rock-salt TiN [Fm-3m] | vdW-DF-C09 | formation energy per atom: -2.27 eV/atom [experiment: formation enthalpy -80 kcal/mol (298 K)]
TaVMoP3 [P3m1] | DFT-r2SCAN | bulk modulus K: 205 GPa
InGaN2 [P-4m2], -2.4% uniaxial strain along [001] | DFT-PBEsol | calculated Eg (direct): 0.354 eV [experiment: In0.5Ga0.5N (alloy, wurtzite, P63mc): band gap 1.75 eV (film, 295 K, optical absorption)]
beta-trilithium nitride | DFT-PBE | calculated bandgap: 1.24 eV [experiment: Li3N (hexagonal alpha-Li3N, P6/mmm): band gap 2.18 eV (single crystal, optical measurement)]